Calculated properties

According to PBE, ReCrS4 (space group P2/m) has a volume per atom of 15.3 Å³/atom.
At the SevenNet-0 (machine-learned potential) level, Ga4PAsSb2 (space group Cm) (-0.8% biaxial strain in the (001) plane) shows a volume per atom of 25.5 Å³/atom.
According to PBEsol, Hf2N (space group P4_2/mnm) (+1.2% biaxial strain in the (110) plane) has a volume per atom of 15.3 Å³/atom.
At the GFN1-xTB (tight binding) level, ordered Si0.5Ge0.5 (space group Cm) (-1.6% biaxial strain in the (010) plane) shows a volume per atom of 22.6 Å³/atom.
According to PBE, ordered Hf0.5Zr0.5O2 (space group P-4m2) (-0.8% biaxial strain in the (001) plane) has a volume per atom of 11.2 Å³/atom.
According to MACE-MPA-0 (machine-learned potential), gamma-AlTi (-1.2% biaxial strain in the (100) plane) has a volume per atom of 15.9 Å³/atom.
At the PBEsol level, MgAg2SiS4 (space group I-4) (+4.5% biaxial strain in the (001) plane) shows a volume per atom of 21.5 Å³/atom.
At the PBE+D3(BJ) level, InGa3Se4 (space group P3m1) (-0.75% uniaxial strain along [11-20]) shows a volume per atom of 25.5 Å³/atom.
In the lab, unstrained LaAs (Fm-3m) shows a volume of 28.72 Å³/atom (diffraction). According to PBEsol, rocksalt LaAs (+1% uniaxial strain along [110]) has a volume per atom of 28.6 Å³/atom.
According to SevenNet-l3i5 (machine-learned potential), Ti2SrBaO6 (space group P4/mmm) has a volume per atom of 12.7 Å³/atom.
At the PBE level, Gd2AgGe2 (space group P4/mbm) shows a volume per atom of 22.5 Å³/atom.
At the AM05 level, ReW3V4Zr4 (space group C2/m) (+1% uniaxial strain along [100]) shows a volume per atom of 17.0 Å³/atom.
At the PBEsol level, AgNb (space group R-3m) shows a volume per atom of 17.1 Å³/atom.
Experiment gives unstrained SnCuNi2 (Fm-3m) a volume of 13.05 Å³/atom (diffraction). According to SevenNet-0 (machine-learned potential), SnCuNi2 (space group R3m) (+2% biaxial strain in the (0001) plane) has a volume per atom of 13.6 Å³/atom.
According to PET-OMAD-S (machine-learned potential), MgZnO2 (space group P-6m2) (+1.6% uniaxial strain along [0001]) has a volume per atom of 11.3 Å³/atom.
In experiments on Pb3P2O8 (C2/c), the volume is 13.91 Å³/atom (298 K, diffraction). According to PBEsol, rhombohedral Pb3P2O8 has a volume per atom of 13.3 Å³/atom.
At the PBEsol level, ordered Ge0.75Si0.25O2 (space group C2/m) (-0.8% uniaxial strain along [100]) shows a volume per atom of 9.0 Å³/atom.
According to vdW-DF-cx, Mo2Nb (space group Fmmm) has a volume per atom of 16.1 Å³/atom.
According to MACE-MPA-0 (machine-learned potential), NiAgAsBr (space group R3m) has a volume per atom of 20.8 Å³/atom.
According to PBE, Hf4CN3 (space group Pmmm) has a volume per atom of 11.9 Å³/atom.
According to PET-OMat-S+D3(BJ) (machine-learned potential), B6N5P (space group P-6m2) has a volume per atom of 10.2 Å³/atom.
At the MACE-MPA-0+D3(BJ) (machine-learned potential) level, CoIrSi2 (space group P2_1) (+1.2% biaxial strain in the (001) plane) shows a volume per atom of 11.9 Å³/atom.
According to PBEsol, HfNb2N3 (space group C2/m) has a volume per atom of 10.8 Å³/atom.
According to PET-OMAD-S (machine-learned potential), K4P3Br3 (space group Cm) has a volume per atom of 39.0 Å³/atom.
According to SevenNet-l3i5 (machine-learned potential), NbTiN2 (space group Pmm2) has a volume per atom of 10.5 Å³/atom.
According to PET-MAD-S 1.6 (machine-learned potential), ordered Zr0.75Hf0.25O2 (space group Pmm2) has a volume per atom of 11.3 Å³/atom.
At the PET-OMat-S (machine-learned potential) level, ordered Ge0.2Si0.8C (space group Cm) shows a volume per atom of 11.1 Å³/atom.
According to PBE, Sm2Co5Ga2 (space group R-3m) has a volume per atom of 15.4 Å³/atom.
At the EAM (force field) level, Fe3Ni2 (space group P4/mmm) (+2.4% biaxial strain in the (001) plane) (remark: doubtful: it relaxed to a cell whose proportions differ from the given one's by over 8%) shows a volume per atom of 10.7 Å³/atom.
At the PBEsol level, GeSi5C5Sn (space group P3m1) shows a volume per atom of 12.6 Å³/atom.
At the PBE level, ZnAgZrC2 (space group I-4m2) (at 6 GPa) shows a volume per atom of 18.1 Å³/atom.
At the LDA level, double perovskite AgRb2SbCl6 (+1.2% biaxial strain in the (111) plane) shows a volume per atom of 27.8 Å³/atom.